Simulation summary

PBEsol0 predicts that a neutral Pb antisite on the S site (4-fold site) in lead zinc sulfide PbZnS₂ (space group #186) (32-atom supercell) has a calculated maximum gap around the Fermi energy of 0.254 eV and a calculated energy separation between the highest filled and lowest empty states of 0.000 eV.
revPBE predicts that the sodium indium rhenium oxide NaInRe₂O₈ (space group #82) has a calculated maximum gap around the Fermi energy of 1.641 eV and a calculated energy separation between the highest filled and lowest empty states of 1.641 eV.
Experimentally, undoped La2Ti2O7 (monoclinic perovskite, P21) has a band gap of 3.8 eV. PBE0+D3(BJ) predicts that Y substituting for La (7-fold site) in La2Ti2O7 (space group Cmc21) (1 in 8) has a calculated maximum gap around the Fermi energy of 5.334 eV and a calculated energy separation between the highest filled and lowest empty states of 5.334 eV.
DFT-PBEsol gives Cd substituting for Ga in GaAlN2 (space group Pmn21) (1 in 8) a calculated maximum gap around the Fermi energy of 2.514 eV and a calculated energy separation between the highest filled and lowest empty states of 0.000 eV.
HSE03 gives SiGe₂N₄ (space group #122) a calculated maximum gap around the Fermi energy of 3.943 eV and a calculated energy separation between the highest filled and lowest empty states of 3.943 eV.
HSE06@PBE gives a neutral O monovacancy (site 2 of 2) in ordered InGa₀.₅Al₀.₅O₃ (space group #146) (40-atom supercell) a calculated maximum gap around the Fermi energy of 2.294 eV and a calculated energy separation between the highest filled and lowest empty states of 2.294 eV.
DFT-HSE06 predicts that a neutral O vacancy (site 1 of 2) in ScGaAl2O6 (space group R3) (40-atom cell) (remark: doubtful) has a calculated maximum gap around the Fermi energy of 3.272 eV.
DFT-r2SCAN gives ordered Mg₀.₇₅Zn₀.₂₅O (space group #166) a calculated maximum gap around the Fermi energy of 3.818 eV and a calculated energy separation between the highest filled and lowest empty states of 3.818 eV.
DFT-r2SCAN predicts that the scandium indium aluminum nitride Sc₂In₃Al₂N₇ (space group #160) has a calculated maximum gap around the Fermi energy of 2.154 eV and a calculated energy separation between the highest filled and lowest empty states of 2.154 eV.
Measurements on undoped OsSi (cubic FeSi type, P213) find a band gap of 0.34 eV (300 K). DFT-PBEsol predicts that Ir incorporated on the Os sublattice (site 2 of 2) in osmium silicide OsSi (space group #146) (25% Ir-doped, under +1% (111) epitaxial strain) has a calculated maximum gap around the Fermi energy of 0.424 eV and a calculated energy separation between the highest filled and lowest empty states of 0.000 eV.
DFT-PBE gives a neutral Te antisite on the Se site in Zn₃SeTe₂ (space group #156) (24-atom supercell) a calculated maximum gap around the Fermi energy of 0.734 eV and a calculated energy separation between the highest filled and lowest empty states of 0.734 eV.
r2SCANh gives In incorporated on the Zn sublattice in ordered Mg₀.₅Zn₀.₅Te (space group #156) (11.1% In-doped, under -0.8% (0001) epitaxial strain) a calculated maximum gap around the Fermi energy of 1.411 eV, a calculated energy separation between the highest filled and lowest empty states of 0.058 eV, a total spin magnetic moment of the cell of 1 Bohr magnetons and a maximum local spin moment of 0.226 Bohr magnetons.
Experiment gives unstrained WSe2 (2H, P63/mmc) a band gap of 1.2 eV (bulk, indirect). DFT (LDA) gives 2H-WSe₂ (space group #194) (with +2.4% equibiaxial strain applied parallel to (0001)) a calculated maximum gap around the Fermi energy of 0.809 eV and a calculated energy separation between the highest filled and lowest empty states of 0.809 eV.
Measurements on undoped SiO2 (amorphous, fused silica) find a band gap of 9.0 eV (298 K). HSE06@PBE predicts that a neutral O monovacancy (site 5 of 8) in SiO₂ (space group #1) (24-atom supercell) has a calculated maximum gap around the Fermi energy of 6.272 eV and a calculated energy separation between the highest filled and lowest empty states of 6.272 eV.
Measurements on undoped CuAl0.5Ga0.5O2 (alloy, R-3m) find a band gap of 2.84 eV (optical absorption). DFT-r2SCAN predicts that a neutral O vacancy (next to 3 Al and 1 Cu) in Cu2GaAlO4 (space group P-3m1) (32-atom cell) has a calculated maximum gap around the Fermi energy of 1.610 eV and a calculated energy separation between the highest filled and lowest empty states of 1.610 eV.
DFT-HSE06 predicts that a neutral La-on-Y antisite in LaYO3 (space group R32) (40-atom cell) has a calculated maximum gap around the Fermi energy of 5.381 eV and a calculated energy separation between the highest filled and lowest empty states of 5.381 eV.